wurtz-stannite Li2CdGeS4 by SCAN → volume 21.2 Å³/atom [lab value: volume 21.10 Å³/atom (296 K, diffraction)]